First-principles data

Pb2AlNbO6 [P4/mmm, tetragonal], +1% [110] uniaxial strain; PET-MAD-S 1.6 (machine-learned potential); mean atomic volume 12 A^3/atom
CdSmPd [P-62m, hexagonal]; r²SCAN; calculated VBM–CBM gap 0.0 eV
magnesium germanium nitride [P3m1, trigonal], +3% [0001] uniaxial strain; GW (G0W0@PBE); calculated VBM–CBM gap 1.3 eV; vs observed: MgGeN2 (Pna21): band gap = 4.28 eV (film, optical transmittance)
MgSi3 [P-6m2, hexagonal]; SCAN (remark: doubtful: it includes the strain energy of another functional's geometry); formation enthalpy 0.5 eV per atom
WMo3S3Se5 [P3m1, trigonal], under biaxial strain of -1.2% in the (0001) plane; GFN1-xTB (tight binding) (remark: doubtful: it relaxed to a cell whose proportions differ from the given one's by over 8%); electron effective mass 1.32 m_e
FeNbAs2Cl2 [P-6m2, hexagonal]; GGA-PBE; N(E) within ~0.2 eV of E_F 0.572 states/eV per atom; spin polarisation near the Fermi level 22.57 %; largest local spin magnetic moment μ_spin 0.296 Bohr magnetons
MgZn2S3 [P3m1]; GGA-PBEsol; calculated direct band gap 2.122 eV
demicheleite-(Br) (bismuth sulfide bromide), under biaxial strain of +1.5% in the (100) plane; PBE+D3(BJ) (remark: doubtful); hole effective mass m_h* harmonically averaged over directions 0.913 m_e
Nd2MnIr3Si4 [P-4m2, tetragonal]; GGA-PBE; mean atomic volume 17 A^3/atom
Pb2ZrTiO6 [Amm2], -1.5% biaxial strain in the (001) plane; GGA-PBE (remark: doubtful); hole effective mass m_h* harmonically averaged over directions 0.628 m_e
Ge2CO2 [I-4m2], +1% biaxial strain in the (001) plane, other dimensions held; r2SCAN+D3(BJ); calculated VBM–CBM gap 1.9 eV
aluminum monosulfide [I4/mcm, tetragonal], external pressure of 2 GPa; r²SCAN; mean atomic volume 20 A^3/atom
Pb6SnTe7 [R-3, rhombohedral]; GGA-PBEsol; mean atomic volume 33 A^3/atom
ordered Cs0.25K0.75Cl [Pm-3m, cubic]; GGA-PBE (remark: without LO-TO splitting); top zone-centre optical mode 157 cm^-1
calcium carbonate [Pnma, orthorhombic], biaxially strained by +2.4% in the (001) plane, cell otherwise fixed; PBE+D3 (remark: doubtful); hole effective mass m_h* harmonically averaged over directions 2.916 m_e
manganese(II) selenide [P63/mmc, hexagonal]; LDA (remark: not the ground state); largest local spin magnetic moment μ_spin 2.763 Bohr magnetons